LiHgI (No. 63) | r²SCAN+rVV10 | Vzz at the Li nucleus 0.019 ×10²¹ V/m² | EFG asymmetry (Li) 0.01 | Li quadrupolar coupling constant CQ (absolute value) 0.018 MHz | highest zero-field quadrupole resonance frequency of the Li nuclei 0.009 MHz | Vzz at the Hg nucleus -12.5 ×10²¹ V/m² | EFG asymmetry (Hg) 0.89
MgIrB₄ (No. 55) | r²SCAN | Vzz at the Ir nucleus 8.46 ×10²¹ V/m² | EFG asymmetry (Ir) 0.35
LaYFe₁₀ (No. 47) | r²SCAN + SOC | mL(La) with spins along the c direction -0.018 Bohr magnetons | mL(Y) with spins along the c direction -0.007 Bohr magnetons | orbital magnetic moment of lanthanum with spins along the b axis -0.018 Bohr magnetons | orbital magnetic moment of yttrium with spins along the b axis -0.008 Bohr magnetons
honeycomb lithium iridate | r²SCAN+rVV10 | m_spin(Ir) 0.00 Bohr magnetons [experimental value: ordered moment = 0.4 μB (for Ir, 5.9 K, neutron powder diffraction)]
Mn₂GeSe₄ olivine | r²SCAN | Curie–Weiss θ -293 K
Ti₆FeRu (No. 139) | r²SCAN + SOC | orbital moment per Fe atom for M ∥ [0 1 −0.07] 0.019 Bohr magnetons | Fe orbital moment for magnetization along [023] 0.019 Bohr magnetons
AgCu₃Mn₄O₁₂ (No. 204) | r²SCAN | Curie–Weiss θ -80 K
K₂TlWBr₈ (No. 2) | r²SCAN+U+rVV10 shifted to the HSE06 gap | optical absorption edge at 10 μm⁻¹ (direct transitions only) 2.00 eV
PbTi₂O₆ (No. 12), interstitial Ti (Tiᵢ) | r²SCAN with HSE06 band edges (remark: further charges may be stable) | ε(1+/0) − Ev 2.21 eV
Ti₃Mn₂Fe (No. 123) | r²SCAN + SOC | mL(Mn) with spins along the c direction 0.011 Bohr magnetons | mL(Fe) with spins along the c direction 0.030 Bohr magnetons | μ_orb of Mn (spins ∥ a) 0.011 Bohr magnetons | μ_orb of Fe (spins ∥ a) 0.030 Bohr magnetons
FeNbF₆ (No. 2) | r²SCAN+U | rms displacement u_rms of Fe along [100] at T = 298 K 0.114 Å | √⟨u_b²⟩ of Fe at 298 K 0.112 Å | Fe c-axis RMS displacement at 298 K 0.105 Å | rms displacement u_rms of Nb along [100] at T = 298 K 0.106 Å | √⟨u_b²⟩ of Nb at 298 K 0.104 Å | Nb c-axis RMS displacement at 298 K 0.096 Å
Pm-3m FeCo(110) on I41md NbP(001) | r²SCAN+rVV10 (remark: the work of separation and contact potential missed their lab checks) | interface separation energy 3.20 J m-2 | contact potential difference V_CPD 0.47 eV
CaCrCuAs₂ (No. 119) | r²SCAN + SOC | mL(Cr) with spins along the c direction -0.014 Bohr magnetons | mL(As) with spins along the c direction 0.002 Bohr magnetons | μ_orb of Cr (spins ∥ a) -0.015 Bohr magnetons | μ_orb of As (spins ∥ a) 0.004 Bohr magnetons
Ir₂AuIn₄ (No. 166) | r²SCAN | Vzz at the Ir nucleus -21.6 ×10²¹ V/m² | EFG asymmetry (Ir) 0.00 | Ir quadrupolar coupling constant CQ (absolute value) 425 MHz | highest zero-field quadrupole resonance frequency of the Ir nuclei 213 MHz | Vzz at the Au nucleus -45.5 ×10²¹ V/m² | EFG asymmetry (Au) 0.00
Cu₂InAlSe₂S₂ (No. 1) | GW (G₀W₀@r²SCAN) | calculated energy gap 1.7 eV
KRuBr₅ (No. 2) | r²SCAN+rVV10 | energy offset ΔE to the next same-spin valence band 0.14 eV
MnPt₅ (No. 189) | r²SCAN + SOC | mL(Mn) with spins along the c direction 0.040 Bohr magnetons | μ_orb of Mn (spins ∥ a) 0.037 Bohr magnetons
Zr₂Ru (No. 139) | r²SCAN | number of electrons per f.u. not assigned to any atom 0.11
KRa₄F₁₀ (No. 87) | r²SCAN | spin-wave stiffness 415 meV Å² | exchange stiffness constant Aex 0.52 pJ/m
ScMnAu₄ (No. 123) | r²SCAN + SOC | magnetocrystalline anisotropy energy per unit volume 0.63 MJ/m³ | magnetocrystalline energy 0.42 meV per magnetic atom
AlGaSb₂(001)/copper interface | r²SCAN with HSE06 band edges (remark: this method failed a lab check: a barrier's change between two contacts on one III–V crystal; this method failed a lab check: a barrier's change between two nitrides or other such compounds on Si or Ge) | n-type barrier height 0.44 eV | p-type barrier height 0.41 eV
MoOF2 (I4/m) | r²SCAN+U | Mo 4d electron count per atom (filled states) 3.6 | centre of gravity of the occupied Mo 4d states with respect to the top of the valence band -4.07 eV | O 2p electron count per atom (filled states) 4.8 | centre of gravity of the occupied O 2p states with respect to the top of the valence band -3.79 eV | F 2p electron count per atom (filled states) 5.6 | centre of gravity of the occupied F 2p states with respect to the top of the valence band -5.72 eV
apatite-type Ba₅V₃O₁₂F, substitutional Mo impurity at the vanadium site (Mo_V) | r²SCAN with HSE06 band edges | Ec − ε(0/1-) 0.40 eV
Mg2SiO4 (Fd-3m), N on O's site, in the growth that favours it most | r²SCAN with HSE06 band edges | E_form at the VBM (q = 0) 2.71 eV | E_form at the VBM (q = -1) 6.19 eV
Ba₅In₂Bi (No. 140) | r²SCAN | Vzz at the In nucleus 5.98 ×10²¹ V/m² | EFG asymmetry (In) 0.23 | In quadrupolar coupling constant CQ (absolute value) 112 MHz | highest zero-field quadrupole resonance frequency of the In nuclei 18.5 MHz | Vzz at the Bi nucleus 7.54 ×10²¹ V/m² | EFG asymmetry (Bi) 0.00
Cu₂TiTe₃ (No. 12), substitutional Eu impurity at the Cu site (EuCu), 4i Wyckoff site with reduced coordinates (0.29, 0, 0.57) | HSE (remark: further charges may be stable) | ε(1+/0) − Ev 0.17 eV | Ec − ε(1+/0) 0.23 eV
antimony(0001) coating on beryllium oxide (101̄0) (wurtzite type) | r²SCAN+rVV10 | film–substrate separation 3.10 Å
NaFe₂Br₈ (No. 2) | r²SCAN+U+rVV10 shifted to the HSE06 gap | zero-frequency electronic refractive index 2.09 | electronic dielectric constant 4.40 | refractive index at a wavelength of 589 nm 2.05 | zero-frequency electronic birefringence Δn(0) 0.338 | optical anisotropy Δn (589 nm) 0.370 | optical absorption edge at 1 μm⁻¹ (direct transitions only) 1.57 eV
K₂Na(NH₂)₃ (No. 84), holes | r²SCAN + SOC (remark: The holes are so heavy that they may hop rather than move in bands, which the calculation assumes) | peak thermoelectric power factor per relaxation time at 300 K 3.4 ×10¹⁰ W/(m K² s)
EuPd₂P₂ (No. 139) | r²SCAN+U | TN 13 K | MFA critical temperature Tc 22 K | Curie–Weiss θ -25 K | bandwidth of spin-wave excitations 2.2 meV [experimental value: Néel temperature = 18.2 K (from magnetisation and resistivity, on a single crystal), Curie-Weiss temperature = -30 K (give or take 3, from the magnetic susceptibility, on a single crystal)]
Mn3TiO8 (P63mc) | r²SCAN + SOC | mL(Mn) with spins along the c direction -0.014 Bohr magnetons | μ_orb of Mn (spins ∥ a) -0.012 Bohr magnetons
Rb₂UOS₃ (No. 71) | r²SCAN+rVV10 shifted to the HSE06 gap | direct absorption coefficient at 589 nm 14 per μm